Simulation summary

Calculations on a two-dimensional structure of ordered HfSe1.2Te0.8 with DFT-HSE06 yield a theoretical max. energy gap near EF of 0.553 eV and a theoretical energy gap between occupied and unoccupied states of 0.553 eV.
Calculations on trigonal In2Al4P3Sb3 in P3m1 with r2SCAN0 yield a theoretical max. energy gap near EF of 1.309 eV and a theoretical energy gap between occupied and unoccupied states of 1.309 eV.
With DFT-HSE06, we obtain for W on the Zn site (W_Zn) in LiNbO3-type ZnTiO3 (substituted fraction x = 1/8) a theoretical max. energy gap near EF of 2.769 eV, a theoretical energy gap between occupied and unoccupied states of 1.217 eV, a M_tot per cell of 2 Bohr magnetons and a maximum spin magnetic moment on a single atom of 1.608 Bohr magnetons. When undoped ZnTiO3 (R-3) is measured, the band gap is 3.1 eV.
With DD-RSH-CAM, we obtain for Ga substituting for Mo in wolframite-type MgMoO4 in P2/c (1 in 4) (remark: doubtful) a theoretical max. energy gap near EF of 1.740 eV. Experimentally, MgMoO4 (C2/m) has an optical gap of 4.97 eV (the energy at which the edge's Urbach tails converge, from 100 to 500 K, by optical absorption, on a single crystal).
With DFT (LDA), we obtain for a neutral Cd monovacancy (V_Cd) in monoclinic Rb2Cd2SSe2 in C2/m (supercell size: 28 atoms) (remark: doubtful: the moment doesn't fit the electron count, so bands are partly filled on this k-mesh) a theoretical max. energy gap near EF of 1.253 eV and a theoretical energy gap between occupied and unoccupied states of 0.000 eV.
Calculations on Al substituting for Mg (site 2 of 2) in Mg2Cd2HgS5 in P1 (1 in 6) with rMS-RPBEl yield a theoretical max. energy gap near EF of 1.538 eV and a theoretical energy gap between occupied and unoccupied states of 0.000 eV.
Calculations on cinnabar-type HgO with HSE06+D3 yield a theoretical max. energy gap near EF of 2.688 eV and a theoretical energy gap between occupied and unoccupied states of 2.688 eV. In experiments on HgO (Pnma), the band gap is 1.9 eV (powder).
With DFT-HSE06, we obtain for monoclinic Ga7PAs5Sb in Cm a theoretical max. energy gap near EF of 1.176 eV and a theoretical energy gap between occupied and unoccupied states of 1.176 eV.
With PBE0, we obtain for Se on the S site (Se_S) (site 1 of 3) in hexagonal Y3CuSnS7 in P6_3 (substituted fraction x = 1/14) a theoretical max. energy gap near EF of 3.339 eV and a theoretical energy gap between occupied and unoccupied states of 3.339 eV.
Calculations on Sb on the Se site (Sb_Se) (site 2 of 6) in monoclinic BiAs3Se6 in P2_1/m (substituted fraction x = 1/24) with DFT-HSE06 (remark: doubtful) yield a theoretical max. energy gap near EF of 0.856 eV.
With SOGGA, we obtain for tetragonal Al2BP2As in I-4m2 a theoretical max. energy gap near EF of 0.587 eV and a theoretical energy gap between occupied and unoccupied states of 0.587 eV.
Calculations on monoclinic ordered Hf0.25Zr0.75S1.5Se0.5 in Cm with r2SCAN0 yield a theoretical max. energy gap near EF of 2.038 eV and a theoretical energy gap between occupied and unoccupied states of 2.038 eV.